First-principles data

According to r²SCAN, Ta5O8Cl7 in Cmmm has a calculated density of 2.86 g/cm^3, an energy relative to the most stable decomposition products of 27 meV/atom and an E_coh of 5.99 eV atom⁻¹.
Experiment gives AgI (P6mm) a volume of 34.45 Å³/atom (diffraction). At the r2SCAN+rVV10 level, NaCl-type AgI shows a cell volume per atom of 27.9 A^3/atom.